DFT results

Compound & Symmetry & System & Method & Remark & Conduction band minimum below the vacuum level [eV] & lab value \\
\hline
BiSbSTe$_{2}$ & R3m, No. 160 & ultrathin sheet, 3-layer-thick film & PBEsol+D3(BJ) & doubtful & 3.89 & - \\
ordered Hg$_{0.25}$Zn$_{0.75}$S & Cm, No. 8 & (010)-oriented surface, 5.8 Å thick layer & PBEsol & - & 3.92 & - \\
MoCoSi & F-43m & (110) surface, 7.8 Å film & r2SCAN & - & 4.73 & - \\
LuScO$_{3}$ (lutetium scandate) & P3m1, No. 156 & (11$\bar{2}$0)-oriented surface, 5.1 Å thick layer & PBE & - & 1.39 & - \\
1T-Sc$_{2}$CCl$_{2}$ & P$\bar{3}$m1, No. 164 & ultrathin sheet, 3-layer-thick film & LDA & - & 5.48 & - \\
Cd2ZnS2Se & I-4m2 & (100) surface, 4.1 Å film & PBE+D3 & - & 3.62 & - \\
GaN (gallium(III) nitride) & - & (10$\bar{1}$0)-oriented surface, 11.0 Å thick layer & HSE06@PBE & - & 3.69 & electron affinity 4.06 eV ((10-10) face, scanning tunnelling spectroscopy in vacuum) \\
Si (silicon) & C2/m, No. 12 & (110)-oriented surface, 10.2 Å thick hydrogen-passivated film & PBEsol & - & 3.48 & - \\